Simulation summary

## rhombohedral Ge3Si (R-3m, no. 166), ε_biax = +3% in the (0001) plane
GFN1-xTB (tight binding) results
average volume per atom: 24.7 Å³/atom

## monoclinic FeCoO2 (P2/m, no. 10)
GGA-PBEsol results
average volume per atom: 9.0 Å³/atom

## rhombohedral TaWB2 (R-3m, no. 166)
GGA-PBE results
average volume per atom: 11.6 Å³/atom

## orthorhombic Ta10Ge3Si3 (Fmm2, no. 42), ε_[001] = +3%, uniaxial
PET-OMat-S (machine-learned potential) results
average volume per atom: 16.7 Å³/atom

## GeSiCSn (Pmm2)
GGA-PBEsol results
average volume per atom: 17.9 Å³/atom

## AlB2-type HfB2 (P6/mmm)
PW91 results
average volume per atom: 10.0 Å³/atom
measured: volume 9.90 Å³/atom (diffraction)

## trigonal TiMoSe4 (P-3m1, no. 164)
PBE+D3(BJ) results
average volume per atom: 20.3 Å³/atom

## rhombohedral GaInO3 (R32, no. 155), ε_[0001] = -0.75%, uniaxial
r2SCAN meta-GGA results
average volume per atom: 11.2 Å³/atom
measured: unstrained GaInO3 (P63/mmc): volume 11.42 Å³/atom (diffraction)

## hexagonal La2LuAlO6 (P-6m2, no. 187)
r2SCAN meta-GGA results
average volume per atom: 14.9 Å³/atom

## InSc2N3 (P-3m1)
PET-MAD-S 1.6+D3(BJ) (machine-learned potential) results
average volume per atom: 11.6 Å³/atom

## GeSiC2 (P-4m2), -2.25% biaxial strain in the (001) plane
SevenNet-0+D3(BJ) (machine-learned potential) results
average volume per atom: 10.9 Å³/atom

## cubic KLaPbNbO6 (F-43m, no. 216), pressure: 2.5 GPa
PET-OMat-S (machine-learned potential) results
average volume per atom: 15.0 Å³/atom

## trigonal TaSnPtS6 (P3m1, no. 156), pressure: 3 GPa
DFT-LDA results
average volume per atom: 18.0 Å³/atom

## GeTi2O6 (C222)
GGA-PBEsol results
average volume per atom: 18.8 Å³/atom

## ideal beta-cristobalite germanium dioxide
r2SCAN meta-GGA results
average volume per atom: 20.8 Å³/atom
measured: GeO2 (P42/mnm): volume 9.23 Å³/atom (diffraction)

## trigonal Mg2ZnO3 (P-3m1, no. 164), ε_biax = +0.75% in the (0001) plane
PET-OMat-S (machine-learned potential) results
average volume per atom: 9.9 Å³/atom

## filled skutterudite GdFe4As12
PBE+U results
average volume per atom: 17.1 Å³/atom

## tetragonal molybdenum monoarsenide (I4_1md, no. 109)
GGA-PBEsol results
average volume per atom: 15.9 Å³/atom

## monoclinic Nb3Cr2N5 (C2/m, no. 12), ε_biax = +3.6% in the (100) plane
MACE-MPA-0 (machine-learned potential) results
average volume per atom: 10.7 Å³/atom

## NaCl-type gadolinium bismuthide, ε_biax = +1.6% in the (111) plane
GGA-PBEsol results
average volume per atom: 31.6 Å³/atom

## monoclinic SiCO4 (C2, no. 5), pressure: 7.5 GPa
GGA-PBE results
average volume per atom: 11.1 Å³/atom

## monoclinic Zn3HgSe4 (Pm, no. 6)
Stillinger-Weber (force field) results
average volume per atom: 24.0 Å³/atom

## face-centered cubic palladium
GGA-PBEsol results
average volume per atom: 14.5 Å³/atom
measured: volume 14.71 Å³/atom (diffraction)

## cubic CsTlCl3 (Fm-3m)
SevenNet-0 (machine-learned potential) results
average volume per atom: 36.2 Å³/atom